formula & space group & lab value & theory & result \\
\hline
chalcopyrite cadmium germanium diphosphide & I-42d & Debye temperature 340 K & r²SCAN & elastic tensor component C$_{44}$ 52.93 GPa; Poisson's ratio (Voigt–Reuss–Hill average) 0.276; polycrystalline longitudinal sound velocity 5.268 km s⁻¹; polycrystalline transverse sound velocity 2.932 km s⁻¹; θ$_D$ from the mean sound velocity 344.4 K \\
hexagonal PdCu$_3$Co$_{12}$ & P-6m2 & - & PET-OMat-S (machine-learned potential) & elastic tensor component C$_{44}$ 58.44 GPa; max. Γ phonon freq. (computed cell) 296.9 cm^-1; energy of mixing ΔE$_{mix}$ (reference states: Co$_3$Cu and Co$_3$Pd, both in space group P-6m2) -11.47 meV per atom; Poisson's ratio (Voigt–Reuss–Hill average) 0.312; polycrystalline longitudinal sound velocity 5.456 km s⁻¹; polycrystalline transverse sound velocity 2.853 km s⁻¹ \\